{"compound": "Co2Rh", "space_group": "P-3m1", "method": "LDA (VWN)", "density of states within about 0.2 eV of the Fermi level [states/eV per atom]": 1.396, "mean Fermi velocity [10⁵ m/s]": 2.941, "spin polarisation near the Fermi level [%]": -27.00, "largest spin moment on one atom [μB]": 1.756}
{"compound": "ZrTiSnSe6", "system": "sheet, -1.2% biaxial strain in its plane", "method": "hybrid DFT (HSE06)", "calculated band gap [eV]": 0.88}
{"compound": "stannite-type Cu2MnSnS4", "method": "DFT (LDA)", "density of states within about 0.2 eV of the Fermi level [states/eV per atom]": 0.206, "spin polarisation near the Fermi level [%]": 27.77, "largest spin moment on one atom [μB]": 3.864, "measured": "ordered moment = 4.28 μB (single crystal, for Mn, 2 K, single-crystal neutron diffraction)"}
{"compound": "SrHfC3N6", "space_group": "R3", "method": "DFT (PBEsol)", "remark": "doubtful", "hole mass (harmonic mean over directions) [m_e]": 1.911}
{"compound": "V2Rh2Pd", "space_group": "Cmcm", "method": "DFT (PBE)", "magnetic moment [μB per atom]": 0.34}
{"compound": "Zn5STe4", "space_group": "I4/mmm", "method": "vdW-DF-C09", "remark": "doubtful: it relaxed to a cell whose proportions differ from the given one's by over 8%", "formation energy [eV per atom]": -0.21}
{"compound": "kesterite Cu2ZnSnSe4", "system": "-4.5% axial strain in the [001] direction", "method": "DFT (PBE)", "lattice constant a [Å]": 5.871, "lattice constant c [Å]": 11.01, "density [g/cm³]": 5.488, "mean distance to the nearest neighbour [Å]": 2.461, "shortest distance from Cu to its first shell of neighbours [Å]": 2.429, "longest distance from Cu to its first shell of neighbours [Å]": 2.436, "measured": "Cu2ZnSnSe4 (tetragonal, I-4): density = 5.657 g/cm³ (single crystal, grown by chemical transport, X-ray density); unstrained Cu2ZnSnSe4 (I-4): a = 5.696, c = 11.385 Å (powder, XRD)"}
{"compound": "TiSiO4", "space_group": "P-3m1", "method": "BLYP", "calculated band gap [eV]": 3.26}
{"compound": "CoNi3Si4", "space_group": "R3", "system": "+1% uniaxial strain along [0001]", "method": "DFT (PBEsol)", "mean transverse strain [%]": -0.318}
{"compound": "ordered In0.5Ga0.5S", "system": "two-dimensional crystal", "method": "TPSS", "remark": "doubtful", "electron affinity [eV]": 4.20}
{"compound": "Sc2O3", "space_group": "R-3c", "method": "hybrid DFT (HSE06)", "calculated band gap [eV]": 5.97, "measured": "Sc2O3 (Ia-3): optical gap = 5.65 eV (polycrystal, Tauc analysis of the UV absorption edge)"}
{"compound": "Zr2NiCo3", "space_group": "R-3m", "method": "DFT (PBEsol)", "magnetic moment [μB per atom]": 0.17}
{"compound": "CsBaI3", "space_group": "Pnma", "method": "r2SCAN+D3(BJ)", "remark": "doubtful: it includes the strain energy of another functional's geometry", "formation energy [eV per atom]": -2.21}
{"compound": "HfO2", "space_group": "I4_1/amd", "method": "SevenNet-l3i5+D3(BJ) (machine-learned potential)", "volume [Å³ per atom]": 30.3, "measured": "HfO2 (P21/c): volume = 11.53 Å³/atom (diffraction)"}
{"compound": "Sn3ZnO4", "space_group": "P-1", "method": "r2SCAN+D3(BJ)-ATM", "volume [Å³ per atom]": 17.1}
{"compound": "Nb2O5", "space_group": "I4/mmm", "method": "GW (G₀W₀@PBE)", "calculated smallest direct gap [eV]": 2.194, "measured": "Nb2O5 (orthorhombic, Pbam): band gap = 3.5 eV"}
{"compound": "Zn6B2C3O3", "space_group": "Pmm2", "system": "P = 9 GPa", "method": "DFT (LDA)", "volume [Å³ per atom]": 9.8}
{"compound": "CoNi3Si8", "space_group": "Pmmm", "method": "DFT (LDA)", "volume [Å³ per atom]": 12.5}
{"compound": "InGa5P6", "space_group": "Cm", "method": "LAK", "remark": "doubtful: it includes the strain energy of another functional's geometry", "formation energy [eV per atom]": -0.53}
{"compound": "Sr3CrN3", "space_group": "P6_3/m", "system": "+1% axial strain in the [1-100] direction", "method": "DFT (PBE)", "volume [Å³ per atom]": 20.0}
{"compound": "Ga3As2Sb", "space_group": "Pm", "method": "DFT (r2SCAN)", "volume [Å³ per atom]": 24.7}
{"compound": "W5Mo", "space_group": "Cmmm", "method": "LAK", "density of states within about 0.2 eV of the Fermi level [states/eV per atom]": 0.375}
{"compound": "SiO2", "space_group": "P6_422", "system": "ε_biax = +0.8% in the (0001) plane", "method": "PET-MAD-S 1.6 (machine-learned potential)", "volume [Å³ per atom]": 13.8, "measured": "unstrained SiO2 (P6222): volume = 13.23 Å³/atom (diffraction)"}
{"compound": "TiCoPtAl", "space_group": "Pmmm", "system": "ε_biax = -0.8% in the (001) plane", "method": "MACE-MPA-0 (machine-learned potential)", "volume [Å³ per atom]": 13.7}
{"compound": "paraelectric LiNbO3", "method": "DFT (PBE)", "remark": "doubtful: it includes the strain energy of another functional's geometry", "formation energy [eV per atom]": -2.51, "measured": "LiNbO3 (R3c): formation enthalpy = -1338 kJ/mol"}
{"compound": "Heusler LiAg2In", "system": "+2% axial strain in the [111] direction", "method": "DFT (PBE)", "calculated band gap [eV]": 0.00}
{"compound": "NbW2CN2", "space_group": "Cm", "system": "+0.75% biaxial strain in the (001) plane", "method": "DFT (PBEsol)", "lattice constant a [Å]": 7.623, "lattice constant b [Å]": 2.919, "lattice constant c [Å]": 5.753, "density [g/cm³]": 13.30, "mean distance to the nearest neighbour [Å]": 2.171, "shortest distance from W to its first shell of neighbours [Å]": 2.152}
{"compound": "SrCaPt3O8", "space_group": "R3m", "method": "DFT (PBEsol)", "hole mass (harmonic mean over directions) [m_e]": 2.541}
{"compound": "alpha-Ti", "space_group": "P63/mmc", "method": "GFN1-xTB (tight binding)", "energy relative to the bcc structure [meV/atom]": -135.5}
{"compound": "Hf4N3", "space_group": "I4/mmm", "system": "+1.5% axial strain in the [001] direction", "method": "PET-OMat-S (machine-learned potential)", "volume [Å³ per atom]": 13.4}
{"compound": "KNaO", "space_group": "F-43m", "system": "P = 15 GPa", "method": "DFT (PBEsol)", "volume [Å³ per atom]": 14.2}
{"compound": "GeS", "system": "two-dimensional crystal", "method": "rev-vdW-DF2", "remark": "doubtful", "electron effective mass [electron masses]": 0.25}